In6N5P (space group No. 8) by hybrid DFT (HSE06) → calculated band gap 0.00 eV
GeHf2O6 (space group No. 5) by HSE06@PBE → calculated band gap 6.03 eV
Sc2InYN4 (space group Cmmm) by PBE0 → calculated band gap 2.55 eV
Al3La3N2O6 (space group No. 8), -1.2% uniaxial deformation along [001] by DFT (PBEsol) → calculated band gap 2.43 eV
Mg3GaAlO6 (space group R3m), +0.5% uniaxial strain along [0001] by DFT (PBE) → calculated band gap 2.91 eV
GaB5N3P3 (space group No. 187) by optB88-vdW → calculated band gap 0.68 eV
CdSnSi2O7 (space group C2) by PBE0@PBE → calculated band gap 5.06 eV
Pb2TiZrO6 (space group P4/mmm) by hybrid DFT (HSE06) → calculated band gap 3.56 eV
NbLaO4 (space group No. 65), in the unit cell of YNbO4 by HSE06@PBE → calculated band gap 3.91 eV; vs expt.: unstrained NbLaO4 (monoclinic fergusonite, C2/c): band gap = 4.35 eV (powder, UV-vis diffuse reflectance)
W4SSe7 (space group P3m1), +2.4% biaxial strain in the (0001) plane, other dimensions held by PBE0@PBE → calculated band gap 1.64 eV
TiTaN2 (space group No. 174), (0001) in-plane biaxial strain of +1.5% by DFT (PBEsol) → calculated band gap 0.00 eV
V3HfO8 (space group No. 6) by DFT (r2SCAN) → calculated band gap 0.33 eV
NiCu3 (space group Cmme) by vdW-DF → calculated band gap 0.00 eV; vs expt.: Cu0.75Ni0.25 (alloy, Fm-3m): band gap = 0 eV (metallic, no gap)
Cs2AgBiF6 (space group Fm-3m) by DFT (LDA) → calculated band gap 2.35 eV
SiGe (space group Ama2) by GW (G₀W₀@PBE) → calculated band gap 0.83 eV; vs expt.: Si0.5Ge0.5 (alloy, amorphous): optical gap = 1.43 eV (film, hydrogenated a-Si,Ge:H, about 50 at.% Ge, magnetron sputtered, Tauc plot)
Pb3MgO4 (space group No. 107), ε_biax = +2.25% in the (001) plane, all other strains zero by rev-vdW-DF2 → calculated band gap 2.16 eV